DFT results

G0W0 from HSE06 run on Cs2PoBr6 [Fm-3m], start: HSE06 finished: least direct gap by G0W0 from HSE06 = 4.57 eV, excess of the least direct gap over the band gap by G0W0 from HSE06 = 0.32 eV
G0W0 from HSE06 run on Y2CO [R-3m], start: HSE06 finished: least direct gap by G0W0 from HSE06 = 0.76 eV, excess of the least direct gap over the band gap by G0W0 from HSE06 = 0.23 eV
G0W0 from HSE06 run on MgIn2SnP4 [I-4], start: HSE06 finished: least direct gap by G0W0 from HSE06 = 1.85 eV, excess of the least direct gap over the band gap by G0W0 from HSE06 = 0.00 eV
G0W0 from HSE06 run on TlI-type stannous sulfide, start: HSE06 finished: least direct gap by G0W0 from HSE06 = 1.25 eV, excess of the least direct gap over the band gap by G0W0 from HSE06 = 0.49 eV [experiment: SnS (orthorhombic alpha, Pnma): smallest direct gap 1.5 eV]
G0W0 from HSE06 run on GeSiHI [P3m1], start: HSE06 finished: least direct gap by G0W0 from HSE06 = 2.33 eV, excess of the least direct gap over the band gap by G0W0 from HSE06 = 0.00 eV